First-principles data

Sn2GeSi in Pmm2, at 0.5 GPa | GFN1-xTB (tight binding) | average volume per atom: 27 A^3/atom
PbCl4 in C2/c, under 1.5 GPa pressure | rVV10 | average volume per atom: 27 A^3/atom [observed: PbCl4 (C2/c) at ambient pressure: volume 30.40 Å³/atom (150 K, diffraction)]
SrZrPd2 in P4/mmm | PBEsol+DMFT | maximum long-time d-shell magnetic moment in the paramagnetic phase: 0.004 μB | largest equal-time local magnetic moment of any d shell: 0.697 μB | ratio of the quasiparticle effective mass to the band mass: 1.005
NaCaLuH6 in P-6, -1.5% isotropic strain within the (0001) plane | r²SCAN | length of lattice vector a: 5.662 Å | lattice constant c: 3.399 Å | ρ_calc: 4.294 g/cc | mean nearest-neighbour (NN) spacing: 2.165 Å | minimum first-shell coordination distance d_min of Na: 2.191 Å | largest Na–ligand distance in the first coordination shell: 2.191 Å
Cs2ZrBr5I in I4mm, +1.6% isotropic strain within the (100) plane | r²SCAN | strain energy: 1.265 meV/atom | average in-plane normal stress (+ tensile, − compressive): 0.316 GPa
LuLaO2 in R-3m | r2SCAN+rVV10 (remark: doubtful) | average band velocity magnitude at E_F: 4.788 10⁵ m/s
LaInF6 in Fm-3m, +2% (001) biaxial strain, out-of-plane dimension fixed | PET-MAD-S 1.6 (machine-learned potential) | strain energy: 9.989 meV/atom | average in-plane normal stress (+ tensile, − compressive): 3.558 GPa
Au3Li in P4/mmm, using the Au3Zn cell parameters | HSE06 (remark: doubtful) | average band velocity magnitude at E_F: 10.21 10⁵ m/s
InMnGaF6 in P312, -3% biaxial strain in the (0001) plane | PET-OMat-S (machine-learned potential) | average volume per atom: 17 A^3/atom
PdZn5 in P-62m | r²SCAN | ρλ product along [001]: 8.343 10⁻¹⁶ Ω m²
GaB2As3 in Imm2 | PET-OMAD-S (machine-learned potential) | κ_l,avg (300 K): 65.44 W/m-K | average lattice thermal conductivity of the isotopically pure crystal at 300 K: 67.81 W/m-K
Pd2AuAl3 in P4/mmm | PET-OMat-S (machine-learned potential) (remark: without LO-TO splitting) | top zone-centre optical mode: 294 cm^-1
MnAlSn in Pnma, +1.6% isotropic strain within the (001) plane | PBEsol | calculated minimum direct band gap: 0.449 eV
SrSiO3 in Pm-3m, at 10 GPa | PET-OMat-S (machine-learned potential) | average volume per atom: 10 A^3/atom [observed: SrSiO3 (C2/c) at ambient pressure: volume 14.92 Å³/atom (293 K, diffraction)]
In2AlPSb2 in Cm, under 2 GPa pressure | PBEsol | lowest optical phonon frequency at Γ (imaginary shown as negative): 42.15 cm^-1
LaYGaSn in Amm2, using the LaYGaAl cell parameters | LDA | average DOS within approximately ±0.2 eV of the Fermi level: 0.846 states/eV per atom | average band velocity magnitude at E_F: 2.560 10⁵ m/s
Cs2KAl3Bi3H3 in R3 | r2SCAN+D3(BJ) (remark: doubtful) | relative permittivity ε_r (electronic contribution, averaged over directions): 8.164 | zero-frequency electronic refractive index (directional average): 2.857
Al2N in R-3m | HSE06+D3(BJ) | lowest optical phonon frequency at Γ (imaginary shown as negative): 106.8 cm^-1
AlN in P42/mnm, +1.5% uniaxial strain along [110] | PBEsol | strain energy: 2.168 meV/atom | σ (uniaxial, tension positive): 4.317 GPa
LiSbSe2 in R-3m | MS0 | electron band mass: 0.20 mₑ
Mg2CaI6 in C2/m | PET-OMat-S+D3(BJ) (machine-learned potential) | B_0: 15 GPa
Ge5SnS5Te in P3m1, -3.6% (0001) biaxial strain, out-of-plane dimension fixed | rVV10 | strain energy: 18.05 meV/atom | average in-plane normal stress (+ tensile, − compressive): -2.716 GPa
CdZnSn2Sb4 in I-4, at 4.5 GPa | r2SCAN0 | calculated minimum direct band gap: 1.522 eV
β-ZrSi | LAK | average DOS within approximately ±0.2 eV of the Fermi level: 0.262 states/eV per atom | average band velocity magnitude at E_F: 5.161 10⁵ m/s